DFT results

formula & space group & system & method & remark & result & experimental value \\
\hline
HgZn3Te4 & R3m, #160 & - & r2SCAN & without LO-TO splitting & highest Γ-point phonon frequency 191 cm^-1 & - \\
WCu2Ag & P4/mmm, #123 & - & HSE06 & - & theoretical Eg 0.00 eV & - \\
Fr2WOCl5 & I4mm & +1% biaxial strain in the (001) plane & PBEsol & doubtful: the average over energy may be far from the value at the Fermi level itself, and can even change the other way & average DOS within approximately ±0.2 eV of the Fermi level 0.499 states/eV per atom & - \\
Sc2S2Te & Immm, #71 & ε_biax = +1.5% in the (100) plane & r2SCAN & - & unit-cell edge length a 3.886 Å; b lattice parameter 5.176 Å; c lattice constant 12.83 Å; density ρ 3.625 g cm⁻³; mean nearest-neighbour (NN) spacing 2.642 Å; d_min(S–first shell) 2.572 Å & - \\
Sn2GePb5 & Pm, #6 & ε_biax = +4.5% in the (001) plane & PBEsol & - & average DOS within approximately ±0.2 eV of the Fermi level 0.281 states/eV per atom; energy relative to the unstrained structure 25.94 meV per atom; average in-plane normal stress (+ tensile, − compressive) 2.345 GPa & - \\
BaSrCaWO6 & F-43m, #216 & - & HSE06+BSE & - & electron–hole binding energy of the lowest direct excitonic state 1.169 eV; n_BSE(589 nm) 2.139 & - \\
niobium disulfide & R-3m, #166 & ε_biax = -0.5% in the (0001) plane & r2SCAN+D3(BJ) & - & unit-cell edge length a 3.353 Å; c lattice constant 18.14 Å; density ρ 4.429 g cm⁻³; mean nearest-neighbour (NN) spacing 2.470 Å; d_min(Nb–first shell) 2.470 Å; maximum first-shell Nb–neighbour separation r_max 2.470 Å & unstrained NbS2 (phase not stated): density 4.4 g/cm³ \\
In4AuSb5 & Imm2 & on the lattice of In4GaSb5 & HSE06 & - & theoretical Eg 0.00 eV & - \\
TaIrCoAl & R3m, #160 & - & MACE-MPA-0 (machine-learned potential) & - & mean atomic volume 14.2 Å3/atom & - \\
Rb2KAu3Bi2 & R-3m, #166 & - & r2SCAN & - & me* 0.32 m0 & - \\
2H-WS2 & P63/mmc & +1.12% shear strain between [11-20] and [0001] & rVV10 & - & lowest Γ-point phonon frequency excluding acoustic modes (imaginary reported as negative) 23.68 cm^-1 & - \\
Cs2Na2Mg4SbAs3 & I4mm, #107 & ε_biax = -1.2% in the (001) plane & WC & - & energy relative to the unstrained structure 1.583 meV per atom; average in-plane normal stress (+ tensile, − compressive) -0.726 GPa & - \\
MgHf2C & P6_3/mmc, #194 & - & optB88-vdW & - & mean atomic volume 18.2 Å3/atom & - \\
Cu4TiTe4 & I-42m, #121 & - & r2SCAN+SOC & - & E_f -0.35 eV per atom & - \\
TaMnFeSn & F-43m, #216 & - & optPBE-vdW & - & modulus of rigidity (Hill average) 110.8 GPa; VRH-averaged elastic modulus E 281.5 GPa; second-order elastic constant C11 352.4 GPa; second-order elastic constant C12 130.1 GPa; second-order elastic constant C44 110.6 GPa & - \\
rhombohedral lanthanum ferrite & - & ε_biax = -1.2% in the (0001) plane & HSE06 & doubtful & theoretical Eg 1.82 eV & - \\
TiNbSiGe & Pmm2, #25 & - & r2SCAN & - & average DOS within approximately ±0.2 eV of the Fermi level 0.552 states/eV per atom; average electron speed at the Fermi level 4.911 10⁵ m/s; direction-averaged ωp 5.502 eV; (ρλ)_avg over directions 10.34 10⁻¹⁶ Ω m² & - \\
ZrS2 & P63mc & +3% uniaxial strain along [11-20] & LDA & - & mean atomic volume 21.9 Å3/atom & - \\
CaZn2N2 & P-3m1 & - & HSE06 & - & theoretical Eg 1.85 eV & band gap 1.98 eV (trigonal, isostructural to CaMg2N2, ceramic, 10 K, photoluminescence) \\
silver arsenate & P-43n, #218 & +3% biaxial (001) strain at constant perpendicular cell length & PET-OMAD-S (machine-learned potential) & - & lowest Γ-point phonon frequency excluding acoustic modes (imaginary reported as negative) -37.67 cm^-1 & - \\
RhCuTe4 & P2/m, #10 & under 8 GPa & PBEsol & - & mean atomic volume 21.2 Å3/atom & - \\
At2Cl & C2 & on the lattice of At2Br & rVV10 & without LO-TO splitting & highest Γ-point phonon frequency 225 cm^-1 & - \\
GaGeIO6 & P312, #149 & - & sX-LDA & - & theoretical Eg 2.16 eV & - \\
CrCdInF6 & P312 & - & LDA+U & - & largest on-site spin moment 2.539 μ_B & - \\